Computed values

| Crystal | Space group | System | experiment | Method | Result |
|---|---|---|---|---|---|
| BaBiCs | Pnma, #62 | temperature: 300 | - | Boltzmann equation in r2SCAN+rVV10 | mean phonon thermal conductivity κ_ph at 300 K calculated using r2SCAN with van der Waals corrections 0.70 W/(m·K) |
| ordered Hf0.5Ti0.5 | P-6m2, #187 | - | - | DFT-r2SCAN | density 9.40 g/cc; decomposition energy ΔE_d (compound minus competing phases) 68 meV atom⁻¹; N(E_F) 0.74 per eV per atom |
| BeHI | P212121 | - | - | r2SCAN+rVV10 | magnetic moment 0.00 μ_B/atom |
| CuNiF6 | R-3 | - | - | r2SCAN+U | mean atomic volume 11.2 A^3/atom |
| CaSiN2 (calcium silicon nitride) | I-42d, #122 | - | CaSiN2 (Pbca): volume = 12.11 Å³/atom (150 K, diffraction) | DFT-r2SCAN | mean atomic volume 12.0 A^3/atom |
| CsCl-type HoMg | - | - | - | PBEsol, fully quasi-harmonic | full-QHA α_V/3 at 300 K (PBEsol) 15.6 10⁻⁶/K |
| CaN2Ta | Pmmn, #59 | - | - | DFT-r2SCAN | density 8.59 g/cc; decomposition energy ΔE_d (compound minus competing phases) 99 meV atom⁻¹; atomisation energy per atom 6.25 eV atom⁻¹; N(E_F) 0.35 per eV per atom |
| Hg2O5Si2 | C2, #5 | - | - | DFT-HSE06 | calculated direct band gap 4.67 eV; density 5.20 g/cc; decomposition energy ΔE_d (compound minus competing phases) 23 meV atom⁻¹ |
| AcO4V | I4_1/amd, #141 | - | - | DFT-HSE06 | calculated direct band gap 4.74 eV |
| La2Zn2I | R-3m | - | - | r2SCAN, from the Fermi surface | mean plasma energy ħω_p 0.91 eV |
| AuHfSi | Pnma, #62 | - | - | DFT-PBEsol | enthalpy of formation -0.64 eV atom⁻¹ |
| C8Zn | P-3m1, #164 | - | - | r2SCAN+rVV10 | density 3.04 g/cc; atomisation energy per atom 7.00 eV atom⁻¹; N(E_F) 0.059 per eV per atom |
| BaZn2 | P6/mmm | - | - | r2SCAN+rVV10 | magnetic moment 0.00 μ_B/atom |
| LiMg3Au4Ge4 | P-43m | - | - | DFT-r2SCAN | magnetic moment 0.00 μ_B/atom |
| F5Hg4Sc | Cmmm, #65 | - | - | DFT-HSE06 | calculated direct band gap 2.20 eV |
| Zr2Se3S3 | Pm | - | - | DFT-r2SCAN | clamped-ion dielectric permittivity ε(∞) 7.91 |
| BaMo3Te3 | P63/m | - | - | DFT-r2SCAN | density 7.22 g/cc; decomposition energy ΔE_d (compound minus competing phases) 70 meV atom⁻¹; atomisation energy per atom 4.40 eV atom⁻¹ |
| CsCuLa2S3Te | Cmcm, #63 | - | - | DFT-HSE06 | calculated direct band gap 2.39 eV |
| AgH2Pd2 | P-3m1, #164 | - | - | DFT-r2SCAN | logarithmic average phonon frequency ω_log in r2SCAN 22.7 meV; clean-limit London penetration depth (r2SCAN) 35 nm; intrinsic coherence length ξ_0 from r²SCAN 802 nm; r2SCAN superconducting gap anisotropy on the Fermi surface 92 %; electron–phonon coupling constant times mean square phonon energy in r2SCAN 1795 meV² |
| LiRbSe | P4/nmm, #129 | - | - | r2SCAN+rVV10 | density 3.65 g/cc; decomposition energy ΔE_d (compound minus competing phases) -52 meV atom⁻¹; atomisation energy per atom 3.11 eV atom⁻¹ |
| HfZr2 | P6/mmm, #191 | - | - | PET-OMAD, Reuss's bound at 300 K (on a structure that the potential relaxed and DFT didn't) | MLIP-predicted bulk modulus (Reuss average) at 300 K 87 GPa |
| Zr4PSBr4 | Pm | - | - | DFT (LDA) | mean atomic volume 21.9 A^3/atom |
| cubic cesium zirconium iodide | - | - | - | DFT-r2SCAN | static k value 8.2 |
| nadorite (ClO2PbSb) | - | - | - | DFT-r2SCAN | enthalpy of formation -1.45 eV atom⁻¹ |